Computed values

compound	symmetry	system	theory	remark	result	measured
Y2IrCu3	R-3m	-	GGA-PBEsol	without LO-TO splitting	maximum zone-center phonon frequency (no LO-TO splitting) 250 cm^-1	-
MgHgZnS3	P3m1	-	GGA-PBEsol	-	formation enthalpy -0.77 eV atom⁻¹	-
NaGaCr2O8	C2/m	+1.2% biaxial strain in the (100) plane	PET-MAD-S 1.6+D3(BJ) (machine-learned potential)	-	volume 13.0 A^3/atom	-
Pd2AuIn	P4/mmm	-	GGA-PBEsol	-	wavenumber of the lowest-lying optical phonon at the Brillouin zone centre (negative if imaginary) 101.2 cm^-1	-
Cs2SrTe2	Ibam	-	AM05	doubtful: it includes the strain energy of another functional's geometry	formation enthalpy -1.39 eV atom⁻¹	-
Sc4HfTaCo6	I4/mmm	-	r2SCAN meta-GGA	-	magnetic moment 0.29 μB/atom	-
PtGe6S2Se5	C2/m	at 2 GPa	GGA-PBEsol	-	volume 19.9 A^3/atom	-
rock-salt HgSe	Fm-3m	started as I4/mmm	GGA-PBEsol	-	volume 22.7 A^3/atom	HgSe (F-43m): volume = 28.07 Å³/atom (diffraction)
CaCuFeGe2	I-4m2	-	r2SCAN meta-GGA	not the ground state	electronic density of states near the Fermi level (within about 0.2 eV) 0.544 states/eV per atom; spin polarization near the Fermi level -40.25 %; largest atomic spin magnetic moment 2.828 Bohr magnetons	-
Hf3Ta4TiSi4	Amm2	-2% biaxial strain in the (001) plane	HSE06 hybrid DFT	-	volume 16.3 A^3/atom	-
Na8Mo2N4SO3	P1	at 2.5 GPa	GGA-PBEsol	doubtful	hole conductivity effective mass (directional harmonic mean) 5.240 m_e	-
Ga2PAs	Cm	+3% biaxial strain in the (010) plane, other dimensions held	HSE06 hybrid DFT	-	calculated band gap 1.38 eV	unstrained Ga2PAs (alloy, F-43m): band gap = 2.0 eV (300 K)
TaSe2	Fmm2	+2% biaxial strain in the (010) plane	DFT-LDA	-	electronic density of states near the Fermi level (within about 0.2 eV) 0.872 states/eV per atom; average electron speed at the Fermi level 2.546 10⁵ m/s	-
Sr2HfBiO6	P-1	-	DFT-LDA	-	calculated band gap 0.00 eV	-
KScSSe	R3m	-	HSE06 hybrid DFT	-	B_0 48 GPa	-
TaMo2N3	R32	-	DFT-LDA	doubtful: it includes the strain energy of another functional's geometry	formation enthalpy -1.02 eV atom⁻¹	-